Computed values

compound  space group  measured  method  remark  result
alpha-Hg2MoO4  C2/c  -  r2SCAN+D4  -  lattice thermal conductivity along a at 300 K by the Boltzmann equation in r2SCAN 2.10 W/(m K); lattice thermal conductivity along b at 300 K by the Boltzmann equation in r2SCAN 0.87 W/(m K); lattice thermal conductivity along c at 300 K by the Boltzmann equation in r2SCAN 2.25 W/(m K); share of the heat-carrying phonons' scattering that is by four-phonon collisions at 300 K by the Boltzmann equation in r2SCAN 19.7 %; free path beyond which half of the heat is carried at 300 K by the Boltzmann equation in r2SCAN 21.8 nm; mean lattice thermal conductivity with one isotope of each element at 300 K by the Boltzmann equation in r2SCAN 2.06 W/(m K)
La2TeS2  P-3m1  -  r2SCAN+rVV10  -  lattice thermal conductivity along a at 300 K by the Boltzmann equation in r2SCAN 4.65 W/(m K); lattice thermal conductivity along b at 300 K by the Boltzmann equation in r2SCAN 4.65 W/(m K); lattice thermal conductivity along c at 300 K by the Boltzmann equation in r2SCAN 5.42 W/(m K); free path beyond which half of the heat is carried at 300 K by the Boltzmann equation in r2SCAN 35.1 nm; mean lattice thermal conductivity with one isotope of each element at 300 K by the Boltzmann equation in r2SCAN 4.97 W/(m K); share of the heat-carrying phonons' scattering that is by four-phonon collisions at 300 K by the Boltzmann equation in r2SCAN 9.0 %
beryllium aluminate  Pnma, #62  thermal conductivity = 0.23 W/(cm K) (alexandrite, 300 K), thermal conductivity = 0.23 W/(cm K) (olivine, single crystal)  r2SCAN meta-GGA  -  lattice thermal conductivity along a at 300 K by the Boltzmann equation in r2SCAN 20.23 W/(m K); lattice thermal conductivity along b at 300 K by the Boltzmann equation in r2SCAN 30.52 W/(m K); lattice thermal conductivity along c at 300 K by the Boltzmann equation in r2SCAN 34.45 W/(m K); free path beyond which half of the heat is carried at 300 K by the Boltzmann equation in r2SCAN 46.0 nm; mean lattice thermal conductivity with one isotope of each element at 300 K by the Boltzmann equation in r2SCAN 28.55 W/(m K); share of the heat-carrying phonons' scattering that is by four-phonon collisions at 300 K by the Boltzmann equation in r2SCAN 2.8 %
Cu1 In2 P1 S2  I-4m2, #119  -  r2SCAN meta-GGA  -  lattice thermal conductivity along a at 300 K by the Boltzmann equation in r2SCAN 8.70 W/(m K); lattice thermal conductivity along b at 300 K by the Boltzmann equation in r2SCAN 8.70 W/(m K); lattice thermal conductivity along c at 300 K by the Boltzmann equation in r2SCAN 6.58 W/(m K); free path beyond which half of the heat is carried at 300 K by the Boltzmann equation in r2SCAN 166.2 nm; mean lattice thermal conductivity with one isotope of each element at 300 K by the Boltzmann equation in r2SCAN 8.02 W/(m K); share of the heat-carrying phonons' scattering that is by four-phonon collisions at 300 K by the Boltzmann equation in r2SCAN 20.4 %
pyrochlore yttrium pyrogermanate  Fd-3m, #227  -  r2SCAN meta-GGA  -  lattice thermal conductivity along a at 300 K by the Boltzmann equation in r2SCAN 7.80 W/(m K); lattice thermal conductivity along b at 300 K by the Boltzmann equation in r2SCAN 7.80 W/(m K); lattice thermal conductivity along c at 300 K by the Boltzmann equation in r2SCAN 7.80 W/(m K); free path beyond which half of the heat is carried at 300 K by the Boltzmann equation in r2SCAN 59.1 nm; mean lattice thermal conductivity with one isotope of each element at 300 K by the Boltzmann equation in r2SCAN 7.85 W/(m K); share of the heat-carrying phonons' scattering that is by four-phonon collisions at 300 K by the Boltzmann equation in r2SCAN 6.0 %
Ag1 Al2 Cu1 S4  I-42m, #121  -  r2SCAN meta-GGA  -  lattice thermal conductivity along a at 300 K by the Boltzmann equation in r2SCAN 4.16 W/(m K); lattice thermal conductivity along b at 300 K by the Boltzmann equation in r2SCAN 4.16 W/(m K); lattice thermal conductivity along c at 300 K by the Boltzmann equation in r2SCAN 1.99 W/(m K); free path beyond which half of the heat is carried at 300 K by the Boltzmann equation in r2SCAN 18.4 nm; mean lattice thermal conductivity with one isotope of each element at 300 K by the Boltzmann equation in r2SCAN 3.45 W/(m K); share of the heat-carrying phonons' scattering that is by four-phonon collisions at 300 K by the Boltzmann equation in r2SCAN 18.9 %
Ca2 Cd1 Se3  Cc, #9  -  r2SCAN+rVV10  -  lattice thermal conductivity along a at 300 K by the Boltzmann equation in r2SCAN 1.82 W/(m K); lattice thermal conductivity along b at 300 K by the Boltzmann equation in r2SCAN 1.56 W/(m K); lattice thermal conductivity along c at 300 K by the Boltzmann equation in r2SCAN 1.90 W/(m K); free path beyond which half of the heat is carried at 300 K by the Boltzmann equation in r2SCAN 11.2 nm; mean lattice thermal conductivity with one isotope of each element at 300 K by the Boltzmann equation in r2SCAN 1.77 W/(m K); share of the heat-carrying phonons' scattering that is by four-phonon collisions at 300 K by the Boltzmann equation in r2SCAN 15.6 %
Ag2ZnSiTeS3  Cm  -  r2SCAN meta-GGA  -  lattice thermal conductivity along a at 300 K by the Boltzmann equation in r2SCAN 0.91 W/(m K); lattice thermal conductivity along b at 300 K by the Boltzmann equation in r2SCAN 1.10 W/(m K); lattice thermal conductivity along c at 300 K by the Boltzmann equation in r2SCAN 0.78 W/(m K); free path beyond which half of the heat is carried at 300 K by the Boltzmann equation in r2SCAN 11.8 nm; mean lattice thermal conductivity with one isotope of each element at 300 K by the Boltzmann equation in r2SCAN 0.92 W/(m K); share of the heat-carrying phonons' scattering that is by four-phonon collisions at 300 K by the Boltzmann equation in r2SCAN 23.7 %
Mg1 Se3 Zn2  Cc, #9  Mg1 Se3 Zn2 (alloy, P63mc): thermal conductivity = 2.287 W/(m K) (295 K, photopyroelectric calorimetry)  r2SCAN meta-GGA  -  lattice thermal conductivity along a at 300 K by the Boltzmann equation in r2SCAN 11.98 W/(m K); lattice thermal conductivity along b at 300 K by the Boltzmann equation in r2SCAN 10.70 W/(m K); lattice thermal conductivity along c at 300 K by the Boltzmann equation in r2SCAN 11.92 W/(m K); free path beyond which half of the heat is carried at 300 K by the Boltzmann equation in r2SCAN 155.6 nm; mean lattice thermal conductivity with one isotope of each element at 300 K by the Boltzmann equation in r2SCAN 11.88 W/(m K); share of the heat-carrying phonons' scattering that is by four-phonon collisions at 300 K by the Boltzmann equation in r2SCAN 14.0 %
alpha-tin monoxide  P4/nmm, #129  -  r2SCAN+rVV10  without scattering by electrons  lattice thermal conductivity along a at 300 K by the Boltzmann equation in r2SCAN 11.99 W/(m K); lattice thermal conductivity along b at 300 K by the Boltzmann equation in r2SCAN 11.99 W/(m K); lattice thermal conductivity along c at 300 K by the Boltzmann equation in r2SCAN 3.63 W/(m K); mean lattice thermal conductivity with one isotope of each element at 300 K by the Boltzmann equation in r2SCAN 9.32 W/(m K); lattice thermal conductivity in its best direction at 300 K by the Boltzmann equation in r2SCAN 11.99 W/(m K)
Ca2ZnSe3  Cc  -  r2SCAN+rVV10  -  lattice thermal conductivity along a at 300 K by the Boltzmann equation in r2SCAN 2.11 W/(m K); lattice thermal conductivity along b at 300 K by the Boltzmann equation in r2SCAN 1.75 W/(m K); lattice thermal conductivity along c at 300 K by the Boltzmann equation in r2SCAN 1.60 W/(m K); free path beyond which half of the heat is carried at 300 K by the Boltzmann equation in r2SCAN 34.3 nm; mean lattice thermal conductivity with one isotope of each element at 300 K by the Boltzmann equation in r2SCAN 1.82 W/(m K); share of the heat-carrying phonons' scattering that is by four-phonon collisions at 300 K by the Boltzmann equation in r2SCAN 8.2 %
O4 Sn1 Zr1  Cmmm, #65  -  r2SCAN meta-GGA  -  lattice thermal conductivity along a at 300 K by the Boltzmann equation in r2SCAN 24.22 W/(m K); lattice thermal conductivity along b at 300 K by the Boltzmann equation in r2SCAN 25.86 W/(m K); lattice thermal conductivity along c at 300 K by the Boltzmann equation in r2SCAN 39.16 W/(m K); free path beyond which half of the heat is carried at 300 K by the Boltzmann equation in r2SCAN 63.0 nm; mean lattice thermal conductivity with one isotope of each element at 300 K by the Boltzmann equation in r2SCAN 30.60 W/(m K); share of the heat-carrying phonons' scattering that is by four-phonon collisions at 300 K by the Boltzmann equation in r2SCAN 4.0 %